LDA+U gives LaCo3B4O12 (R32) (remark: doubtful) a direction-averaged hole mass m$_h$ (harmonic mean) of 3.492 m₀.
PBEsol predicts that trigonal WTaSe$_2$Te$_2$ (P3m1) has a density of states N(E) averaged over approximately E$_F$ ± 0.4 eV of 0.421 states/eV per atom.
MACE-MPA-0 (machine-learned potential) predicts that tetragonal Ba$_3$Zr$_2$Te$_7$ (I4/mmm) has a bulk modulus of 41 GPa.
PBEsol gives trigonal IrCoNiSi$_6$ (P3m1) (P = 4.5 GPa) a density of states N(E) averaged over approximately E$_F$ ± 0.2 eV of 0.237 states/eV per atom.
PBEsol gives orthorhombic Zn$_5$SSe$_3$Te (Imm2) ((001) biaxial strain, ε = +1.5%) an average electron effective mass of 0.10 m₀.
r2SCAN gives hexagonal CSiO$_4$ (P-6m2) an average electron effective mass of 0.68 m₀.
LDA predicts that a sheet of Sn2Ge2S4TeSe3 (remark: doubtful) has an electron work function of 5.75 eV.
PBEsol predicts that spinel CdAl$_2$S$_4$ (remark: without LO-TO splitting) has a highest Γ-point phonon frequency of 432 cm⁻¹. In experiments on CdAl2S4 (I-4), the highest zone-centre phonon is 446.9 cm⁻¹ (single crystal, Raman scattering at room temperature).
revPBE predicts that w-BN (P63mc) has an average electron effective mass of 0.42 m₀.
PBEsol predicts that cubic Co$_3$NiSi$_8$ (Pm-3m) has a volume per atom of 12.6 A^3/atom.
PBE gives inverse spinel Cd$_2$SnO$_4$ (Imma) a volume per atom of 14.7 A^3/atom. Experimentally, Cd2SnO4 (Pbam) has a volume of 12.51 Å³/atom (diffraction).
mBJ predicts that tetragonal YAlGa$_2$N$_4$ (I-4) (+0.8% [001] uniaxial strain) has a direction-averaged hole mass m$_h$ (harmonic mean) of 2.012 m₀.
LDA predicts that Be2PI (P3m1) (on the lattice of Be2AsI) (remark: doubtful) has an elastic stiffness c44 of 10.94 GPa, a Poisson's ratio (Hill) of 0.215, a polycrystalline longitudinal elastic wave velocity v$_l$ of 4.408 km/s, a polycrystalline shear wave velocity of 2.656 km/s and a Debye temperature derived from elastic moduli of 319.9 K.
PBE predicts that Sr3HfRuO7 (I4mm) (+1.6% biaxial strain in the (001) plane, other dimensions held) has a spin polarisation of the electronic states near the Fermi level of -52.91 %, a maximum spin magnetic moment on a single atom of 1.516 Bohr magnetons and an average in-plane normal stress (+ tensile, − compressive) of 4.769 GPa.
HSE06 gives trigonal ScGe$_2$SbTe$_5$ (P3m1) a calculated minimum direct band gap of 0.631 eV.
r2SCAN predicts that chalcopyrite LiInTe$_2$ has a calculated density of 4.696 g/cc, an average nearest-neighbor distance of 2.777 angstrom, a lattice constant a of 6.489 angstrom, a unit-cell edge length c of 12.66 angstrom and a mean bond length between the Te site and its 4 nearest neighbours of 2.787 angstrom. Experiment gives it a density of 4.87 g/cm³ (tetragonal) and a = 6.419, c = 12.486 Å (tetragonal).